DFT results

HSE06 predicts that neutral V_Ba in barium silicide BaSi (Pnma) (supercell of 32 atoms) has a DOS within ~0.4 eV of E_F of 0.286 states/eV per atom.
PBEsol gives the Y-Ru-In compound Y₃Ru₂In (P4/mmm) a DOS within ~0.4 eV of E_F of 0.543 states/eV per atom.
r²SCAN gives Re substituting for Nb in TiV2NbO8 (Cmm2) (1 in 4) a DOS within ~0.4 eV of E_F of 0.266 states/eV per atom, a degree of spin polarisation around E_F of 93.83 %, a cell spin magnetic moment of 12 Bohr magnetons and a maximum local spin moment of 1.335 Bohr magnetons.
r²SCAN gives the yttrium bismuth sulfide YBiS (P4/nmm) (remark: doubtful) a DOS within ~0.4 eV of E_F of 0.094 states/eV per atom.
r²SCAN gives Sc substituting for Zr (site 2 of 2) in Hf2Zr3CrN6 (P-3m1) (1 in 9) a DOS within ~0.4 eV of E_F of 0.257 states/eV per atom, a degree of spin polarisation around E_F of -17.80 % and a maximum local spin moment of 2.247 Bohr magnetons.
r²SCAN predicts that the Ir-Ni-Cu-Al compound IrNi₂CuAl₄ (Pmm2) has a DOS within ~0.4 eV of E_F of 0.311 states/eV per atom.
r²SCAN+SOC gives neutral Rhᵢ in Sr-Rh-Cu compound Sr₃Rh₂Cu (R-3c) (supercell of 24 atoms) a DOS within ~0.4 eV of E_F of 0.693 states/eV per atom.
PBEsol gives N_O in yttrium scandium oxide Y₃ScO (R-3m) (substitution level 1/7) a DOS within ~0.4 eV of E_F of 1.149 states/eV per atom.
r²SCAN gives Nb_Zr in Y-Zr-Zn compound YZr₂Zn₉ (C2/m) (substitution level 1/6) a DOS within ~0.4 eV of E_F of 0.605 states/eV per atom.
optPBE-vdW gives Ir₁₀La₆Pd₂Sb₉Sc₃ (P2) (distant pair) a DOS within ~0.4 eV of E_F of 0.661 states/eV per atom.
PBEsol gives S substituting for Se (next to 3 Pd) in PtPd2Te4Se2 (Cm) (1 in 6) (remark: doubtful: the average over energy may be far from the value at the Fermi level itself, and can even change the other way) a DOS within ~0.4 eV of E_F of 0.411 states/eV per atom.
PBEsol gives the aluminum niobium carbide AlNb₂C (Cm) (remark: doubtful: it relaxed to a cell whose proportions differ from the given one's by over 8%) a DOS within ~0.4 eV of E_F of 0.347 states/eV per atom, an isotropic shear modulus μ (Hill approximation) of 119.9 GPa, a Young's modulus (Voigt–Reuss–Hill average) of 295.7 GPa, a c11 of 336.6 GPa, a c12 of 96.52 GPa and a c13 of 121.3 GPa. Experiment gives AlNb2C (P63/mmc) a shear modulus of 117 GPa (polycrystal, ultrasonic speeds of sound) and a Young's modulus of 286 GPa.
vdW-DF2 gives the V-Co-Pt compound VCo₂Pt (R-3m) a DOS within ~0.4 eV of E_F of 0.828 states/eV per atom, a degree of spin polarisation around E_F of -17.28 % and a maximum local spin moment of 0.642 Bohr magnetons.
LDA predicts that Se substituting for P in Ti4P3 (I-43d) (1 in 12) has a DOS within ~0.4 eV of E_F of 0.746 states/eV per atom.
LDA gives CaAg2Sn (Pmmn) a DOS within ~0.4 eV of E_F of 0.238 states/eV per atom.
LDA gives Cu₂Se₃Si (Imm2) a DOS within ~0.4 eV of E_F of 0.148 states/eV per atom.
r²SCAN+SOC predicts that Ca_K (14-fold site) in potassium antimonide K₃Sb₂ (C2/c) (substitution level 1/18) (remark: doubtful: the average over energy may be far from the value at the Fermi level itself, and can even change the other way) has a DOS within ~0.4 eV of E_F of 0.582 states/eV per atom.
PBEsol predicts that neutral V_Au (site 4 of 5) in Au-Cu-Zn compound Au₁₂Cu₃Zn (P4/mmm) (supercell of 32 atoms) has a DOS within ~0.4 eV of E_F of 0.294 states/eV per atom.
PBEsol predicts that neutral V_Ba (12-fold site) in barium niobium sulfide Ba₃Nb₂S₇ (I4/mmm) (supercell of 24 atoms) (remark: doubtful: the average over energy may be far from the value at the Fermi level itself, and can even change the other way) has a DOS within ~0.4 eV of E_F of 0.254 states/eV per atom.
LDA predicts that the Ti-Ni compound TiNi₄ (I4/m) has a DOS within ~0.4 eV of E_F of 1.161 states/eV per atom.
GAM gives AsGeNb (P4/nmm) a DOS within ~0.4 eV of E_F of 0.297 states/eV per atom.
PBEsol gives N_C (site 6 of 6) in C₃GeSi₃Sn (P1) (substitution level 1/12) a DOS within ~0.4 eV of E_F of 0.181 states/eV per atom.
LDA predicts that 1T-S₂Ta (P-3m1) has a DOS within ~0.4 eV of E_F of 0.464 states/eV per atom.
HSE03 gives Ta4WRu3 (I4/mmm) a DOS within ~0.4 eV of E_F of 0.663 states/eV per atom.
r²SCAN gives Nb substituting for Sc in Sc2Zn3In3 (Pmmm) (25% Nb) a DOS within ~0.4 eV of E_F of 0.344 states/eV per atom.
rev-vdW-DF2 predicts that neutral V_Al (8-fold site) in Rh-Al compound RhAl₃ (P4₂/mnm) (supercell of 32 atoms) has a DOS within ~0.4 eV of E_F of 0.289 states/eV per atom.
r²SCAN gives Zr2Pd9Cu (P4/mmm) a DOS within ~0.4 eV of E_F of 0.611 states/eV per atom.
GFN1-xTB (tight binding) gives NbWS4 (R3m) a DOS within ~0.4 eV of E_F of 0.504 states/eV per atom.
r²SCAN predicts that neutral V_In in Y-In-Al compound Y₅InAl₂ (Fmmm) (supercell of 32 atoms) has a DOS within ~0.4 eV of E_F of 0.971 states/eV per atom.
AM05 gives Si_C in titanium carbide Ti₂C (I4₁/amd) (substitution level 1/8) a DOS within ~0.4 eV of E_F of 0.621 states/eV per atom.
TM gives Au3Ag3In2 (P3m1) a DOS within ~0.4 eV of E_F of 0.332 states/eV per atom.
HSE06 predicts that CN₄Ta₃V₂ (P-6m2) has a DOS within ~0.4 eV of E_F of 0.289 states/eV per atom.